Simulation summary

With PBEsol+SOC, we obtain for gallium incorporated on the zinc sublattice in ordered Mg0.75Zn0.25O (#215) (substituted fraction x = 1/4) a theoretical maximum gap around the Fermi energy of 2.442 eV and a theoretical electronic gap between occupied and empty levels of 0.000 eV.
With r2SCAN, we obtain for a two-dimensional structure of Ge1 O3 Sn1 (#14) (1-layer) a conduction band minimum below the vacuum level of 3.31 eV.
With PET-MAD-S 1.6 (machine-learned potential), we obtain for antifluorite Be2C an average volume per atom of 6.7 Å³/atom. When it is measured, the volume is 6.77 Å³/atom (diffraction).
With GAM, we obtain for the Co4 Rh3 (11-20) surface (#166) (film 6.5 angstroms in thickness) a DOS within ~0.2 eV of EF of 1.199 states/eV per atom and a maximum atom-resolved spin moment of 2.087 μB.
Calculations on a film with its surfaces parallel to the (101) planes of Ag1 Sr2 (thickness: approx. 10 Å) with optB88-vdW yield an E_vac − EF of 2.70 eV.
Calculations on phosphorus incorporated on the oxygen sublattice (site 1 of 4) in Ca1 Ga4 O7 (#15) (substituted fraction x = 1/14) with MS-B86bl (remark: doubtful: it includes the strain energy of another functional's geometry) yield a ΔE_sub of 5.01 eV.
Calculations on Ag2 Al5 Cu2 Ni1 (#8) with r2SCAN yield a mean bond length at the Ag site for 10-fold coordination of 2.691 angstrom.
Calculations on zinc incorporated on the cadmium sublattice (site 3 of 4) in Cd4 Hg3 Te7 (#5) (substituted fraction x = 1/8) with vdW-DF3-opt1 (remark: doubtful: it includes the strain energy of another functional's geometry) yield a ΔE_sub of -0.01 eV.
Calculations on the Ba1 Sn2 Te3 (100) surface (#15) (film 14.0 angstroms in thickness) with HSE06 yield a theoretical band gap Eg of 1.37 eV.
Calculations on Ti substituting for Ta in Ta2VO6 (P42/mnm) (1 in 8) with PBE0 (remark: not the ground state; doubtful) yield a theoretical maximum gap around the Fermi energy of 0.728 eV and a theoretical electronic gap between occupied and empty levels of 0.000 eV.
With mBEEF, we obtain for ordered Hg0.2Zn0.8S0.8Se0.2 (#44) a CBM effective mass of 0.19 mₑ.
Calculations on indium incorporated on the tin sublattice in Pd2 Sn1 (#62) (substituted fraction x = 1/8) with HSE06 yield a ΔE_sub of -0.08 eV.